Within PET-OMat-S (machine-learned potential), Hf3Rh2PdAl3 (P-62m) (-2% biaxial strain in the (0001) plane) is found to have an atomic volume of 17.0 Å³/atom.

Within r2SCAN, RhNiZnGa (F-43m) is found to have an average DOS within approximately ±0.2 eV of the Fermi level of 0.488 states/eV per atom and a Fermi-surface average of v_F of 4.652 10⁵ m/s.

anatase titanium dioxide (+1.5% shear strain between [001] and [110]) was studied in PBEsol, where its total energy per atom referenced to zero strain equals 0.371 meV atom⁻¹ and its shear stress τ equals 0.685 GPa.

Within LAK, LaAuCuGa2 (P4/nmm) (+1% biaxial strain in the (001) plane) is found to have an average DOS within approximately ±0.2 eV of the Fermi level of 0.517 states/eV per atom.

Within LDA, MgTiO3 (P4mm) (remark: doubtful) is found to have an average electron effective mass of 0.94 mₑ.

Pt2NiPdO8 (P-1) was studied in PBEsol+DMFT, where its largest long-lived d-shell local moment in the paramagnetic state equals 0.113 μ_B and its largest instantaneous d-shell moment m_inst equals 1.229 μ_B.

ScNaV2O7 (C2) was studied in r²SCAN-L, where its ΔE_f equals -2.81 eV per atom.

ordered GaTe0.5S0.5 (P4/mmm) was studied in PBEsol, where its average DOS within approximately ±0.2 eV of the Fermi level equals 0.339 states/eV per atom and its Fermi-surface average of v_F equals 9.068 10⁵ m/s.

Within r2SCAN, Ca2Ni6SnC (R-3m) (+2.4% biaxial strain in the (0001) plane) is found to have an atomic volume of 15.4 Å³/atom.

Within PBEsol, ordered Ta0.6Nb0.4C (Immm) (+1.5% biaxial strain in the (010) plane) is found to have a theoretical electronic band gap of 0.00 eV.

C6H2Cl4 (P2_1/c) was studied in HSE06+D3(BJ), where its theoretical minimum direct energy gap equals 4.619 eV and its m_h* (harmonic average over directions) equals 2.354 mₑ.

Within PET-MAD-S 1.6 (machine-learned potential), Cd3Hg2ZnTe6 (Cm) (-3% biaxial strain in the (001) plane) is found to have a total energy per atom referenced to zero strain of 12.93 meV atom⁻¹ and a mean in-plane normal stress in the tension-positive convention of -2.056 GPa.

Within MACE-MPA-0 (machine-learned potential), CoNiAl2 (P4/mmm) is found to have a ΔE_f of -0.63 eV per atom.

Within r2SCAN, NaF5 (I41/amd) (at 10 GPa) is found to have a median optical excitation energy of 1.526 eV.

NiPS3 (nickel phosphorus trisulfide) (C2/m) (+3% uniaxial strain along [100]) was studied in r²SCAN+rVV10, where its m_h* (harmonic average over directions) equals 0.964 mₑ, its maximum local spin moment equals 1.369 μ_B, its total energy per atom referenced to zero strain equals 6.881 meV atom⁻¹ and its uniaxial tensile stress (negative in compression) equals 4.002 GPa. When unstrained NiPS3 (monoclinic layered honeycomb, C2/m) is measured, the ordered moment is 1.05 μB (for Ni, quoted from earlier experiment).

Within r²SCAN+SOC, CoPd2Zn (P4mm) (+1.5% biaxial strain in the (001) plane) (remark: doubtful: the run may have ended in a false, metastable or unconverged electronic or spin state) is found to have an average DOS within approximately ±0.2 eV of the Fermi level of 0.775 states/eV per atom, a maximum local spin moment of 1.910 μ_B and a largest orbital moment magnitude on any atom of 0.097 μ_B.

Ni4Sn3In (Cm) was studied in PBEsol, where its density equals 8.711 g/cm^3, its average nearest-neighbour interatomic distance equals 2.541 Å, its length of lattice vector a equals 7.862 Å, its unit-cell parameter b equals 10.04 Å, its lattice parameter c equals 3.925 Å and its interaxial angle β in the conventional cell equals 119.7 °.

Within HSE06, Cr2O (Pbcn) is found to have a theoretical electronic band gap of 0.00 eV.

BaIn2O4 (I4/mmm) (on the lattice of SrIn2O4) was studied in DSH, where its theoretical electronic band gap equals 3.27 eV. In the lab, unstrained BaIn2O4 (monoclinic, P21/c) shows a band gap of 2.8 eV (powder, diffuse reflectance).

Within r2SCAN, CdZr3N (Cmcm) is found to have an atomic volume of 18.4 Å³/atom.

V2Co (I4/mcm) was studied in HSE06, where its ΔE_f equals 0.13 eV per atom.

Within SevenNet-l3i5 (machine-learned potential), RuCu4Au4 (I4/mmm) (remark: doubtful: it relaxed to a cell whose proportions differ from the given one's by over 8%) is found to have an atomic volume of 15.1 Å³/atom.

Within MN12-SX, Cu9In4 (P-43m) (at 5 GPa) is found to have an average DOS within approximately ±0.4 eV of the Fermi level of 0.141 states/eV per atom.

ordered Mg0.5Zn0.5La2Ag (R-3m) (+0.5% uniaxial strain along [0001]) was studied in HSE06, where its average DOS within approximately ±0.2 eV of the Fermi level equals 0.927 states/eV per atom, its total energy per atom referenced to zero strain equals 0.146 meV atom⁻¹ and its uniaxial tensile stress (negative in compression) equals 0.327 GPa.